Simulation summary

[PBE+D4] wurtzite OZn (10-10) surface, 5.6 Å film (remark: doubtful: it includes the strain energy of another functional's geometry): surface formation energy = 1.12 J m⁻²
[DFT-PBE] SrCa5 [C2/m]: lattice parameter a = 6.846 angstrom, cell parameter along the b axis = 11.93 angstrom, cell parameter along the c axis = 6.838 angstrom, density ρ = 1.808 g/cm3, average nearest-neighbor distance ⟨d_NN⟩ = 3.931 angstrom, ∠(a, c) of the conventional cell = 108.7 degrees
[LDA (VWN)] SSeW [R3m]: computed VBM–CBM gap = 0.77 eV; vs experimental value: SSeW (R3m): optical gap 1.77 eV (film, 1 layer, 295 K, micro-photoluminescence peak)
[hybrid DFT (HSE06)] Br2Ge, sheet: ionization potential = 6.93 eV
[DFT-PBEsol] CoN3Th2 [Immm]: lattice parameter a = 3.526 angstrom, cell parameter along the b axis = 3.750 angstrom, cell parameter along the c axis = 12.41 angstrom, density ρ = 11.43 g/cm3, average nearest-neighbor distance ⟨d_NN⟩ = 2.106 angstrom, closest atom–atom distance = 1.875 angstrom
[non-SCC DFTB+LJ (tight binding)] BC8 C (001) surface, 8.9 Å film, hydrogen-capped: computed minimum direct energy gap = 5.995 eV; vs experimental value: bulk C (diamond, Fd-3m): smallest direct gap 7.3 eV
[GLLB-SC] MgPbSeTe [R3m]: direction-averaged hole mass m_h (harmonic mean) = 0.324 mₑ
[PET-MAD-S 1.6 (machine-learned potential)] CdHgS3Zn (11-20) surface [P3m1], 8.2 Å film: surface formation energy = 0.33 J m⁻²
[DFT-PBE] chalcopyrite AgGaTe2 (110) surface, 6.7 Å film: ionization potential = 4.93 eV
[DFT-PBEsol] CuPt-ordered AlInP2 [R3m]: computed maximum gap around the Fermi energy = 1.268 eV, computed energy gap between occupied and unoccupied states = 1.268 eV; vs experimental value: Al0.5In0.5P (alloy, F-43m): smallest direct gap 2.69 eV (film, 5 K)
[optB88-vdW] AlGa2Sb3 [Cm] (remark: doubtful: it includes the strain energy of another functional's geometry): E_f = -0.17 eV/atom
[hybrid DFT (HSE06)] Al4AsP2Sb [Pm]: computed maximum gap around the Fermi energy = 1.357 eV, computed energy gap between occupied and unoccupied states = 1.357 eV
[optB88-vdW] α-Ta2C [P-3m1], neutral Ta vacancy, 27-atom cell: density of states within about 0.4 eV of the Fermi energy = 0.387 states/eV per atom
[DFT-PBEsol] monoclinic HfO2: closest atom–atom distance = 2.033 angstrom
[MACE-MPA-0 (machine-learned potential)] O4SiSn [P-421m], neutral oxygen monovacancy (3-fold site), 24-atom cell, from the pure elements: defect formation energy = 4.26 eV
[DFT-PBEsol] GeHgSb2 (11-20) surface [R3m], 6.7 Å film (remark: doubtful): work function = 4.58 eV
[DFT-PBEsol] BaSi4Sr [P2/m], potassium substituting for barium, 1 in 4: density of states within about 0.4 eV of the Fermi energy = 0.287 states/eV per atom
[DFT-PBEsol] Al2Cl3Ga2P3 (100) surface [C2], 20.5 Å film: computed VBM–CBM gap = 1.17 eV
[DFT-PBE] Ge4ScV [F222]: E_f = -0.29 eV/atom
[PBE0@PBE] ZnSiN2 [P3m1], (11-20) surface, 4.6 Å film: ionization potential = 6.97 eV
[DFT-PBE] CdSe [Fm-3m], (001) surface, 17.2 Å film: surface formation energy = 0.22 J m⁻²
[DFT (r2SCAN)] Pb2STe [R-3m], neutral tellurium monovacancy, 28-atom cell, from the pure elements: defect formation energy = 2.42 eV
[optB88-vdW] AsNb2P (010) surface [Imm2], 6.9 Å film (remark: doubtful: it includes the strain energy of another functional's geometry): surface formation energy = 2.50 J m⁻²
[DFT-PBEsol] half-Heusler BiLaPt, neutral platinum monovacancy, 24-atom cell: computed energy gap between occupied and unoccupied states = 0.000 eV
[DFT-PBE] delta-Ni2Si (100) surface, 9.8 Å film: work function = 4.73 eV; vs experimental value: Ni2Si (Pnma): work function 4.9 eV
[PBE+D3(BJ)] ZrSnS4 [P3m1], P substituting for S (site 4 of 4), 1 in 16: lattice parameter a = 3.645 angstrom, cell parameter along the c axis = 11.61 angstrom, mean distance between the dopant and its 3 nearest neighbours = 2.626 angstrom, per-atom volume change ΔV/V_0 = -0.495 %
[DFT-PBE] B2 CoSi (110) surface, 17.7 Å film: magnetization M = 0.27 μB per atom
[PBE+D3(BJ)] SSb4SeTe4 [Pm], sheet, 1 layer: computed minimum direct energy gap = 0.943 eV
[DFT-PBEsol] ilmenite LiNbO3 (11-20) surface, 7.8 Å film: surface formation energy = 0.98 J m⁻²
[DFT (LDA)] FeSi-type AlPt (001) surface, 7.4 Å film: density of states within about 0.2 eV of the Fermi energy = 0.325 states/eV per atom
[SevenNet-0 (machine-learned potential)] As3Ga2In [Imm2], silicon substituting for arsenic (next to 3 Ga and 1 In), 1 in 15: substitution energy = 0.84 eV
[DFT-PBEsol] O8SiSn3 [R-3], neutral hydrogen interstitial, 24-atom cell, from the pure elements: defect formation energy = 0.73 eV